DFT results

[DFT (PBE)] CoIrGeSi (space group Pmm2, #25): crystallographic density Dx = 10.89 g/cm3, mean nearest-neighbor separation = 2.403 Å, cell parameter a = 2.908 Å, lattice constant b = 3.623 Å, cell parameter along the c axis = 5.094 Å, average of the 10 shortest interatomic distances from the Ir site = 2.682 Å
[DFT (PBE)] InAl2Bi3 (space group I-4m2) (remark: without LO-TO splitting): top zone-centre optical mode = 289 cm⁻¹
[revTPSS] FeMn2CSn (space group P4/mmm, #123): ΔEf = -0.10 eV atom⁻¹
[DFT (PBEsol)] Cs3CuO (space group P6_3/mmc, #194), -1% uniaxial strain along [1-100]: strain energy per atom = 0.187 meV/atom
[PET-OMat-S (machine-learned potential)] Cd3Zn3S5Se (space group P3m1) (remark: without LO-TO splitting): top zone-centre optical mode = 317 cm⁻¹
[optB88-vdW] 2H-tungsten telluride: min. optical phonon freq. at Γ (imag. as negative) = 17.15 cm⁻¹
[DFT-LDA] 1T-niobium(IV) selenide, -3% biaxial strain in the (0001) plane: calculated band-gap energy = 0.00 eV [experimental value: unstrained NbSe2 (P63/mmc): band gap 0 eV (a metal, no gap)]
[MACE-MPA-0 (machine-learned potential)] TaNb3AsP3 (space group Pmm2), +0.75% uniaxial strain along [100]: average volume per atom = 16.0 A^3/atom
[HSE06@PBE] CdZn2O3 (space group Cm, #8): calculated band-gap energy = 1.74 eV
[CHGNet 0.3.0 (machine-learned potential)] TiCoGa5 (space group P4/mmm, #123), at 6 GPa: average volume per atom = 14.6 A^3/atom
[DFT (PBE)] manganese diboride (space group P6/mmm, #191), -1.2% biaxial strain in the (11-20) plane (remark: not the ground state): εzz (z normal to the (11-20) plane) = 0.572 %
[DFT (PBE)] Ti2VC3 (space group I4/mmm, #139): mean density of states in a window of roughly ±0.2 eV centred on EF = 0.358 states/eV per atom
[rev-vdW-DF2] WSnSe4 (space group P3m1, #156): cell parameter a = 3.628 Å, cell parameter along the c axis = 12.42 Å, crystallographic density Dx = 7.250 g/cm3, mean nearest-neighbor separation = 2.641 Å
[SevenNet-l3i5 (machine-learned potential)] MnCoNi2 (space group Pmmm, #47), -2% uniaxial strain along [100]: strain energy per atom = 3.351 meV/atom, longitudinal stress in uniaxial tension (+) or compression (−) = -4.974 GPa
[DFT-LDA] NiSiAs (space group F-43m, #216): ΔEf = -0.20 eV atom⁻¹
[SevenNet-l3i5 (machine-learned potential)] BaPbZrNbO6 (space group F-43m, #216): average volume per atom = 14.7 A^3/atom